{"formula": "gallium aluminum oxide GaAlO3", "sg": "#161", "case": "ε_[1-100] = +0.5%, uniaxial", "xc": "DFT (PBEsol)", "lattice constant a [Å]": 4.904, "unit-cell parameter c [Å]": 13.19, "theoretical density [g/cm3]": 5.268, "⟨dNN⟩ [Å]": 1.885, "shortest O–neighbor distance in the first coordination shell [Å]": 1.874, "maximum first-shell bond length around oxygen [Å]": 2.098}
{"formula": "CdCsClI2", "sg": "#47", "case": "biaxially strained by -1% in the (010) plane", "xc": "DFT (PBE)", "mean atomic volume [Å³/atom]": 38.5}
{"formula": "Mn-Pt-Pd-Ni compound Mn2PtPd3Ni6", "sg": "#25", "xc": "DFT (PBE)", "lattice constant a [Å]": 3.686, "lattice constant b [Å]": 3.735, "unit-cell parameter c [Å]": 11.29, "theoretical density [g/cm3]": 10.44, "⟨dNN⟩ [Å]": 2.578}
{"formula": "Co", "sg": "#225", "xc": "RPBE", "density of states N(E) averaged over approximately EF ± 0.2 eV [states/eV per atom]": 1.189, "average Fermi velocity [10⁵ m/s]": 3.711, "spin polarisation of the electronic states near the Fermi level [%]": -73.89, "Voigt–Reuss–Hill shear modulus [GPa]": 93.15, "Young's modulus E in the Hill approximation [GPa]": 239.6, "stiffness matrix element C11 [GPa]": 261.9, "observed": "Young's modulus 199.7 GPa (β (fcc), 298 K), C11 225 GPa (298 K); Co (hcp (A3), P63/mmc): shear modulus 79.92 GPa"}
{"formula": "copper sulfide CuS", "sg": "#131", "case": "external pressure of 20 GPa", "xc": "DFT (r2SCAN)", "remark": "doubtful", "density of states N(E) averaged over approximately EF ± 0.2 eV [states/eV per atom]": 0.344}
{"formula": "cubic SnBaO3", "xc": "DFT (PBEsol)", "min. optical phonon freq. at Γ (imag. as negative) [cm⁻¹]": 120.9}
{"formula": "ruthenium nickel silicide RuNiSi2", "sg": "#4", "case": "biaxially strained by -0.8% in the (100) plane", "xc": "DFT (PBE)", "mean atomic volume [Å³/atom]": 12.2}
{"formula": "silver selenide AgSe", "sg": "#225", "xc": "RPBE", "remark": "doubtful", "density of states N(E) averaged over approximately EF ± 0.4 eV [states/eV per atom]": 0.476}